MS-PBEl predicts that the (1 0 0) surface plane of WRhPt [I4mm] (6.9 Å thick film) has an average DOS within approximately ±0.2 eV of the Fermi level of 0.901 states/eV per atom. optB88-vdW predicts that the (1 1 0) surface plane of Ba₄Mg₅Y [P4/mmm] (11.6 Å thick film) has an average DOS within approximately ±0.2 eV of the Fermi level of 1.002 states/eV per atom. DFT-LDA gives Mn₃N₂ (trimanganese dinitride) [R3̄c] an average DOS within approximately ±0.2 eV of the Fermi level of 1.030 states/eV per atom, a spin polarization ratio near the Fermi energy of -41.30 % and a highest spin magnetic moment among all atomic sites of 1.699 μB. In the lab, Mn3N2 (I4/mmm) shows an ordered moment of 3.4 μB (for Mn, 11 K, neutron powder diffraction). DFT (PBEsol) predicts that ScPtNiSn [F-43m] has an average DOS within approximately ±0.2 eV of the Fermi level of 0.580 states/eV per atom, an average Fermi velocity of 4.637 10⁵ m/s, a VRH shear modulus G of 29.06 GPa, a Young's modulus E in the Hill approximation of 82.02 GPa, a C11 of 163.9 GPa and a C12 of 148.8 GPa.